compound & symmetry & experiment & functional & atomic volume [Å^3/atom] \\
\hline
orthorhombic CoSeI & Pmmn, No. 59 & - & r2SCAN+rVV10 & 23.9 \\
tetragonal Mn4N3 & I4/mmm, No. 139 & - & DFT-r2SCAN & 10.1 \\
Zr3VFe8 & R3m & - & DFT-r2SCAN & 14.4 \\
Ca2Pd2Bi & Fdd2 & - & DFT-r2SCAN & 23.9 \\
LuFe4Al8 & I4/mmm & volume = 14.77 Å³/atom (diffraction) & DFT-r2SCAN & 14.3 \\
hexagonal GaZr3C2 & P63/mmc, No. 194 & - & DFT-r2SCAN & 15.7 \\
monoclinic V4Nb3TaO20 & Pm, No. 6 & - & DFT-r2SCAN & 16.5 \\
orthorhombic NaSi2N3 & Cmc21, No. 36 & volume = 10.59 Å³/atom (293 K, diffraction) & r2SCAN+rVV10 & 10.5 \\
monoclinic Sn2TeSe & Pm, No. 6 & - & r2SCAN+rVV10 & 30.4 \\
cubic La2BaO4 & Fd-3m, No. 227 & - & DFT-HSE06 & 20.5 \\
MgCu4In & F-43m & - & DFT-r2SCAN & 14.2 \\
monoclinic IrP2 & P21/c, No. 14 & - & r2SCAN+U+rVV10 & 15.2 \\
hexagonal Al2CaP2 & P63/mmc, No. 194 & - & DFT-HSE06 & 21.3 \\
orthorhombic ZrLu2O5 & Cmcm, No. 63 & - & DFT-r2SCAN & 14.9 \\
Zn2GeO4 & R-3 & volume = 13.41 Å³/atom (diffraction) & r2SCAN+rVV10 & 13.2 \\
Sc4Ir2In5 & P2/m & - & DFT-r2SCAN & 21.1 \\
tetragonal CoTc & P4/mmm, No. 123 & - & DFT-r2SCAN & 12.4 \\
Li5Ti2V3O10 & P-1 & - & r2SCAN+U & 9.1 \\
TaNi5 & Cmmm & - & r2SCAN+rVV10 & 11.4 \\
hexagonal Rh6NaAs4 & P-6m2, No. 187 & - & DFT-r2SCAN & 15.3 \\
Li2TiAs2 & P-3m1 & - & r2SCAN+rVV10 & 16.9 \\
tetragonal BiTi2 & I4/mmm, No. 139 & - & DFT-PBEsol & 19.8 \\
UIrAl & P-62m & - & DFT-r2SCAN & 19.0 \\
Sr2TeF2 & I4/mmm & - & DFT-HSE06 & 22.9 \\